First-principles data

LAK predicts that ordered MgSe<sub>0.5</sub>Te<sub>0.5</sub> (space group R3m) has a calculated smallest direct gap of 2.558 eV.
SevenNet-l3i5 (machine-learned potential) predicts that RuCo<sub>5</sub>Cu (space group P-6m2) has a volume of 12 Å³/atom.
rSCAN gives beta-chromic phosphate (space group Cmcm) ((001) in-plane biaxial strain of -3%) (remark: not the ground state) a largest spin moment on one atom of 2.858 μB. Measurements on CrPO4 (Cmcm) find an ordered moment of 2.55 μB (for Cr, give or take 0.1, at 5 K, by neutron diffraction, on a powder).
RPBE predicts that Mo2Rh2Cu (space group I4mm) has a density of states within about 0.2 eV of the Fermi level of 0.821 states/eV per atom.
PET-MAD-S 1.6 (machine-learned potential) predicts that MgZnO2 (space group R3m) (-1.6% biaxial strain in the (0001) plane) has a volume of 12 Å³/atom.
DFT (PBEsol) gives Cu2CoSn (space group Fm-3m) (at 8 GPa) a volume of 13 Å³/atom.
DFT (PBE) predicts that ordered Ge<sub>0.25</sub>Si<sub>0.75</sub>O<sub>2</sub> (space group C2) has a bulk modulus of 17 GPa.
Tersoff (force field) predicts that ordered Ge<sub>0.1875</sub>Si<sub>0.8125</sub> (space group Pm) ((001) in-plane biaxial strain of +0.75%) has an energy relative to the unstrained cell of 1.502 meV/atom and a mean in-plane stress, positive in tension of 1.545 GPa.
MACE-MPA-0 (machine-learned potential) predicts that ScYN<sub>2</sub> (space group I4<sub>1</sub>/amd) has a shear modulus (Hill average) of 129.3 GPa, a Young's modulus (Hill average) of 315.2 GPa, an elastic constant C11 of 362.4 GPa, an elastic constant C12 of 96.85 GPa, an elastic constant C13 of 98.24 GPa and an elastic constant C33 of 373.0 GPa.
DFT (PBEsol) gives alpha-nickel monosulfide (space group P6<sub>3</sub>/mmc) ((0001) in-plane biaxial strain of +1.2%) a strain normal to the (0001) plane of -1.080 %.
MACE-MPA-0 (machine-learned potential) gives SrSi<sub>2</sub> (strontium disilicide) (space group R-3m) (using the CaSi<sub>2</sub> cell parameters) (remark: without LO-TO splitting) a highest zone-center phonon frequency of 368 cm-1.
TPSS gives Mg<sub>2</sub>TiGeSe<sub>6</sub> (space group R3) a calculated band gap of 0.0 eV.